First-principles data

We ran rigid-ion Morse (force field) on ordered Mg<sub>0.125</sub>Zn<sub>0.875</sub>O (space group Pm) (-1.6% (010) biaxial strain) and found that its energy relative to the unstrained cell is 2.550 meV/atom and its mean in-plane stress, positive in tension is -2.043 GPa.
We ran rev-vdW-DF2 on TaSnPtS6 (space group P3m1) (at 2 GPa) and found that its change in volume is -4.815 %.
When K5NBr2 (space group P4/mmm) is calculated with revPBE, the formation energy is -0.68 eV/atom.
When LaHf3Bi5 (space group P-62m) (at 3 GPa) is calculated with RPBE, the density of states within about 0.2 eV of the Fermi level is 0.490 states/eV per atom.
When ordered Cs<sub>0.5</sub>Na<sub>0.5</sub>Cl (space group Cmcm) is calculated with HSE06@PBE, the calculated smallest direct gap is 5.941 eV.
When Sr2ZnTeO6 (space group C2/m) is calculated with DFT-PBE, the mean electron effective mass is 0.38 m_e.
When InBr (space group Cmcm) (at 1.5 GPa) is calculated with HSE06@PBE, the calculated band gap is 1.09 eV. In experiments on InBr (Cmcm) at ambient pressure, the band gap is 2.13 eV (single crystal, 2 K, wavelength-modulated absorption).
We ran DFT-r2SCAN on CuAgZr<sub>4</sub> (space group C2/m) (uniaxial strain ∥ [010]: +1.5%) and found that its calculated band gap is 0.00 eV.
We ran DFT-PBE on AlCuNiTi (space group P4mm) (+2.4% biaxial strain in (001), no Poisson relaxation) (remark: doubtful) and found that its density of states within about 0.2 eV of the Fermi level is 0.802 states/eV per atom.
We ran DFT-PBE on Rb2ScAgCl6 (space group P4/mmm) (+3% uniaxial strain along [110], other dimensions held) (remark: doubtful) and found that its mean electron effective mass is 3.44 m_e.
When BaSrHf2S6 (space group P-6m2) is calculated with vdW-DF, the calculated band gap is 0.00 eV.
When RbH<sub>8</sub>GaN<sub>4</sub> (space group P4/n) is calculated with DFT-PBEsol, the density is 2.656 g/cm³, the mean distance to the nearest neighbour is 1.225 Å, the lattice constant a is 7.258 Å, the lattice constant c is 5.206 Å and the mean distance from the Ga site to its 4 nearest neighbours is 1.913 Å.
We ran DFT-PBE on KLaSn2O6 (space group P4/mmm) (at 7.5 GPa) and found that its calculated band gap is 2.06 eV.
When stishovite (SiO2) (space group P42/mnm) is calculated with PBE0, the calculated smallest direct gap is 7.866 eV. Measurements on it find an optical gap of 8.75 eV (single crystal, 290 K, optical absorption threshold).
We ran HSE06@PBE on Al<sub>3</sub>GaIn<sub>2</sub>N<sub>6</sub> (space group Cm) (+1.5% (001) biaxial strain) and found that its calculated band gap is 2.49 eV.
We ran MEAM (force field) on Fe<sub>2</sub>Mn (space group C2/m) (+1.5% biaxial strain in (001), no Poisson relaxation) and found that its energy relative to the unstrained cell is 5.112 meV/atom and its mean in-plane stress, positive in tension is 4.384 GPa.
When TaPt<sub>2</sub>Si (space group Pmc2<sub>1</sub>) (uniaxial strain ∥ [001]: +1.5%) is calculated with DFT-PBE, the density of states within about 0.2 eV of the Fermi level is 0.507 states/eV per atom, the energy relative to the unstrained cell is 1.167 meV/atom and the uniaxial stress, positive in tension is 1.447 GPa.
When an ultrathin sheet of ZrPtSSe<sub>3</sub> (in-plane ε<sub>xx</sub> = ε<sub>yy</sub> = -0.75%) is calculated with HSE06@PBE, the calculated smallest direct gap is 1.663 eV.
We ran SevenNet-l3i5 (machine-learned potential) on Ga<sub>2</sub>HfCo<sub>2</sub> (space group I4/mmm) (uniaxial strain ∥ [001]: +1%) and found that its energy relative to the unstrained cell is 0.238 meV/atom and its uniaxial stress, positive in tension is 0.532 GPa.
We ran PBE+D3(BJ) on InGaAlP3 (space group P3m1) and found that its volume is 22.1 Å³/atom.
When ZrPtSi2 (space group Pmn21) is calculated with DFT-PBEsol, the density is 9.190 g/cm³, the mean distance to the nearest neighbour is 2.572 Å, the lattice constant a is 4.067 Å, the lattice constant b is 5.749 Å, the lattice constant c is 5.293 Å and the mean distance from the Zr site to its 16 nearest neighbours is 3.089 Å.
When Ca<sub>3</sub>AsSb (space group Pmm2) is calculated with PET-OMAD-S (machine-learned potential), the lowest optical phonon at the zone centre (negative if imaginary) is 69.78 cm⁻¹.
When Bi<sub>2</sub>TiS<sub>6</sub> (space group Fdd2) is calculated with DFT-PBEsol, the volume is 30.5 Å³/atom.
We ran DFT (LDA) on Al3NAs2 (space group P3m1) and found that its volume is 17.9 Å³/atom.
We ran DFT-r2SCAN on 10H-SiC (space group P3m1) and found that its mean electron effective mass is 0.47 m_e. In the lab, SiC (alpha, wurtzite, P63mc) shows an electron mass of 0.6 m_e (300 K).
We ran DFT-r2SCAN on AuPS4 (space group I-4) and found that its lowest optical phonon at the zone centre (negative if imaginary) is 94.77 cm⁻¹.
We ran DFT-PBE on NiRuSi<sub>4</sub> (space group R-3m) (remark: doubtful: it includes the strain energy of another functional's geometry) and found that its formation energy is -0.33 eV/atom.
We ran DFT (LDA) on rock-salt ScSb (space group Fm-3m) and found that its density of states within about 0.2 eV of the Fermi level is 0.180 states/eV per atom, its mean Fermi velocity is 7.006 10⁵ m/s, its shear modulus (Hill average) is 40.69 GPa, its Young's modulus (Hill average) is 103.8 GPa, its elastic constant C11 is 184.1 GPa and its elastic constant C12 is 23.55 GPa.
When ordered InSb<sub>0.75</sub>P<sub>0.25</sub> (space group P-43m) is calculated with PET-OMAD-S (machine-learned potential), the volume is 32.1 Å³/atom.
When AlGa<sub>2</sub>N<sub>3</sub> (space group Cm) is calculated with DFT-PBEsol, the lattice constant a is 11.62 Å, the lattice constant b is 3.158 Å, the lattice constant c is 7.494 Å, the density is 5.215 g/cm³, the mean distance to the nearest neighbour is 1.916 Å and the β of the conventional cell is 105.1 °.
When CrNaRb<sub>2</sub>F<sub>6</sub> (space group Fm-3m) is calculated with SevenNet-l3i5 (machine-learned potential), the volume is 15.8 Å³/atom. When CrNaRb2F6 (Fm-3m) is measured, the volume is 14.91 Å³/atom (diffraction).
When ordered Sc<sub>0.5</sub>In<sub>0.5</sub>N (space group P4/mmm) is calculated with DFT-r2SCAN, the calculated band gap is 0.98 eV.